vdW-DF2 run on TeOH2 (Pca21, No. 29) finished: E_form = -0.11 eV atom⁻¹
MACE-MPA-0 (machine-learned potential) run on Ba2ZrSnO6 (P4/mmm) (remark: without LO-TO splitting) finished: ω_max(Γ) = 662 cm-1
LDA run on HfZrS4 (C2/m, No. 12), -4.5% uniaxial strain along [010] finished: E(ε) − E(0) = 21.08 meV per atom, σ_uniaxial (tensile > 0) = -7.164 GPa
HSE06 run on AgGaGeSe4 (I-4, No. 82), -1.2% uniaxial strain along [100] finished: computed Eg = 2.20 eV; vs experiment: unstrained Ag0.5Ga0.5Ge0.5Se2 (alloy, I-42d): band gap 2.01 eV (UV-Vis diffuse reflectance)
PBEsol run on LiSbTe2 (R-3m) finished: mean atomic volume = 27.3 A^3/atom
SevenNet-0 (machine-learned potential) run on Ti3Zn2Si (P4/mmm) finished: elastic stiffness constant C44 = 57.59 GPa, ν (Hill average) = 0.322, longitudinal sound velocity vl (polycrystalline) = 5.265 km/s, polycrystalline shear wave velocity = 2.696 km/s, Debye temperature ΘD from the average sound velocity = 366.4 K
HSE06 run on Zn3Cd (Pm-3m) (remark: doubtful: it includes the strain energy of another functional's geometry) finished: E_form = 0.08 eV atom⁻¹
SG4 run on AlGa2PAs2 (I-4m2) (remark: doubtful) finished: average electronic part of the relative permittivity = 11.37, long-wavelength index of refraction (isotropic average) = 3.371
r2SCAN run on Cs3TlF4 (R3m, No. 160), +2% biaxial strain in the (0001) plane, other dimensions held finished: E(ε) − E(0) = 3.162 meV per atom, direction-averaged in-plane stress σip (positive for tension) = 0.914 GPa
r2SCAN run on In6PAs3Sb2 (P3m1, No. 156) finished: mass density = 5.443 g/cm³, nearest-neighbor distance averaged over all atoms = 2.659 angstrom, unit-cell edge length a = 4.389 angstrom, unit cell dimension c = 21.73 angstrom, avg. NN distance at the In site (4 neighbors) = 2.700 angstrom
r2SCAN run on YInSe3 (Pnma, No. 62) finished: E_form = -1.37 eV atom⁻¹
PBEsol run on Y2O2ClI (P4mm) (remark: doubtful) finished: me* = 0.55 m₀
TASK run on Ba2AuP (R-3m, No. 166) finished: computed min. direct gap = 1.534 eV
r2SCAN run on CaMg2Cu3 (P4/mmm) (remark: without LO-TO splitting) finished: ω_max(Γ) = 278 cm-1
r2SCAN run on Al8PAs6Sb (R3m) finished: computed Eg = 0.68 eV
r2SCAN run on HfTiN2 (Pmma) finished: electrical resistivity at 300 K = 28.1 μΩ cm
r²SCANh run on marcasite-type FeSe2 (Pnnm), +3% biaxial strain in the (010) plane, other dimensions held finished: computed min. direct gap = 1.952 eV
rVV10 run on InAl3N3Sb (P3m1, No. 156) (remark: doubtful: the cell is unstable against strain in DFT) finished: elastic stiffness constant C11 = 228.6 GPa, elastic stiffness constant C12 = 90.75 GPa, elastic stiffness constant C13 = 15.43 GPa, elastic stiffness constant C33 = 85.01 GPa, elastic stiffness constant C44 = -53.42 GPa
HSE06 run on WMo2Se2Te4 (P-6m2, No. 187), -4.5% biaxial strain in the (0001) plane, other dimensions held finished: computed Eg = 0.73 eV
PBEsol run on InGaP2 (P3m1), at 1.5 GPa finished: relative volume change = -1.942 %
PBEsol run on MoTaW4 (Cmmm) finished: longitudinal sound velocity vl (polycrystalline) = 5.233 km/s, polycrystalline shear wave velocity = 2.811 km/s, Debye temperature ΘD from the average sound velocity = 371.6 K
r²SCAN+rVV10 run on MgGeS2 (P63mc, No. 186) finished: mean atomic volume = 22.6 A^3/atom
PBE0 run on CsScSeTe (R3m, No. 160) finished: computed min. direct gap = 2.937 eV
MACE-MPA-0 (machine-learned potential) run on VTiSi2C4 (P3m1), on the lattice of WTiSi2C4 (remark: without LO-TO splitting) finished: ω_max(Γ) = 698 cm-1